Crystal; Space group; System; Functional; Calculated minimum vertical band gap [eV]; experiment
orthorhombic HfSi2N4; No. 74; keeping the GeSi2N4 lattice; PBE0@PBE; 2.483; -
Ge3Si5; Cmm2; -; HSEsol; 0.881; -
SiO2; Pna21; -; HSE06@PBE; 7.527; SiO2 (P42/mnm): optical gap 8.75 eV (single crystal, 290 K, optical absorption threshold)
trigonal ordered GaTe0.25Se0.75; No. 156; -; HSE06@PBE; 1.075; -
palmierite-type Sr3V2O8; -; uniaxial [0001] strain of +2.4%; HSE; 5.397; unstrained Sr3V2O8 (rhombohedral, R-3m): optical gap 3.85 eV (fundamental absorption boundary, optical absorption)
trigonal PbCdSe2; No. 156; -; HSE06@PBE; 1.648; -
LiBPbO4; I-4; on the lattice of LiBGeO4; HSEsol; 3.541; -
trigonal ordered Ga0.5Al0.5As; No. 156; (0001) in-plane biaxial strain of +3.6%, no out-of-plane cell relaxation; LAK; 1.111; -
monoclinic CaZnBr4; No. 10; -; rev-vdW-DF2; 2.753; -
trigonal Cs4PtPdC4; No. 164; -; HSE06@PBE; 2.491; -
BaSrTi2O6; P4/mmm; -; PBE0; 4.154; BaSrTi2O6 (alloy, Pm-3m): smallest direct gap 3.96 eV (film, optical transmittance)
rhombohedral NaLiP2F12; No. 166; keeping the NaLiSb2F12 lattice; HSE06@PBE; 8.899; -